Q: What does GGA-PBE give for B1 InN (remark: without LO-TO splitting)?
A: The highest Γ-point phonon frequency is 251 cm^-1.
In the lab, InN (F-43m) shows a highest zone-centre phonon of 457 cm⁻¹ (film, Raman scattering).

Q: What does GGA-PBEsol give for NbMoC2 in P4/mmm (remark: without LO-TO splitting)?
A: The highest Γ-point phonon frequency is 598 cm^-1.

Task: estimate the Stillinger-Weber (force field) result for Hg4SSe3 in Cm (remark: without LO-TO splitting).
Answer: highest Γ-point phonon frequency 331 cm^-1

Task: estimate the r²SCAN result for SiGe7 in P-43m (+1% biaxial strain parallel to (110)) (remark: without LO-TO splitting).
Answer: highest Γ-point phonon frequency 384 cm^-1

Q: What does PBEsol+D3 give for cubic CsHgCl3 in Pm-3m (+1.5% [110] uniaxial strain, lateral dimensions fixed) (remark: without LO-TO splitting)?
A: The highest Γ-point phonon frequency is 238 cm^-1.

Task: estimate the SevenNet-0 (machine-learned potential) result for WZ InP (remark: without LO-TO splitting).
Answer: highest Γ-point phonon frequency 313 cm^-1
Experiment gives InP (F-43m) a highest zone-centre phonon of 304 cm⁻¹ (at room temperature, by Raman scattering, on a single crystal).

Task: estimate the PET-OMat-S (machine-learned potential) result for a freestanding sheet of MoS2 (remark: without LO-TO splitting).
Answer: highest Γ-point phonon frequency 460 cm^-1

Q: What does GGA-PBEsol give for KNaTe in Pnma (remark: without LO-TO splitting)?
A: The highest Γ-point phonon frequency is 174 cm^-1.

Q: What does GGA-PBE give for HfSiC2 in R3m (remark: without LO-TO splitting)?
A: The highest Γ-point phonon frequency is 763 cm^-1.

Task: estimate the MACE-MPA-0 (machine-learned potential) result for LaYO3 in P-3m1 (remark: without LO-TO splitting).
Answer: highest Γ-point phonon frequency 554 cm^-1

Q: What does PET-OMat-S (machine-learned potential) give for W2TaSi6 in C2/m (remark: without LO-TO splitting)?
A: The highest Γ-point phonon frequency is 407 cm^-1.

Q: What does MACE-MPA-0 (machine-learned potential) give for Zn3SiS in P3m1 (remark: without LO-TO splitting)?
A: The highest Γ-point phonon frequency is 259 cm^-1.

Task: estimate the PET-OMAD-S (machine-learned potential) result for W2MoSi6 in C222 (-3% biaxial strain in the (010) plane) (remark: without LO-TO splitting).
Answer: highest Γ-point phonon frequency 459 cm^-1

Task: estimate the GGA-PBE result for a freestanding sheet of Sb2SeTe2 (remark: without LO-TO splitting).
Answer: highest Γ-point phonon frequency 179 cm^-1

Q: What does GGA-PBEsol give for MgZnO2 in P-3m1 (remark: without LO-TO splitting)?
A: The highest Γ-point phonon frequency is 641 cm^-1.

Task: estimate the PET-OMat-S (machine-learned potential) result for Ge3Si in P3m1 (+0.75% biaxial strain parallel to (0001)) (remark: without LO-TO splitting).
Answer: highest Γ-point phonon frequency 378 cm^-1

Q: What does MACE-MPA-0 (machine-learned potential) give for Sc2LuAlO6 in R3 (remark: without LO-TO splitting)?
A: The highest Γ-point phonon frequency is 634 cm^-1.

Q: What does PET-MAD-S 1.6+D3(BJ) (machine-learned potential) give for AgNO2 in Imm2 (+1.2% strain applied along the [100] axis) (remark: without LO-TO splitting)?
A: The highest Γ-point phonon frequency is 1292 cm^-1.

Q: What does GGA-PBEsol give for MgGeN2 in P3m1 (+4.5% shear deformation between [1-100] and [0001]) (remark: without LO-TO splitting)?
A: The highest Γ-point phonon frequency is 816 cm^-1.

Q: What does GGA-PBEsol give for a freestanding sheet of ZrSnSe4 (in-plane εxx = εyy = +2.4%) (remark: without LO-TO splitting)?
A: The highest Γ-point phonon frequency is 232 cm^-1.

Task: estimate the PET-OMAD-S (machine-learned potential) result for B2 LuIr in Pm-3m (remark: without LO-TO splitting).
Answer: highest Γ-point phonon frequency 126 cm^-1

Task: estimate the SevenNet-l3i5 (machine-learned potential) result for CuAlTe2 in R-3m (remark: without LO-TO splitting).
Answer: highest Γ-point phonon frequency 238 cm^-1

Task: estimate the GGA-PBEsol result for cubic CsSrBr3 in Pm-3m (remark: without LO-TO splitting).
Answer: highest Γ-point phonon frequency 176 cm^-1

Q: What does PET-OMat-S (machine-learned potential) give for Ca2TiCrO6 in P4/mmm (remark: without LO-TO splitting)?
A: The highest Γ-point phonon frequency is 691 cm^-1.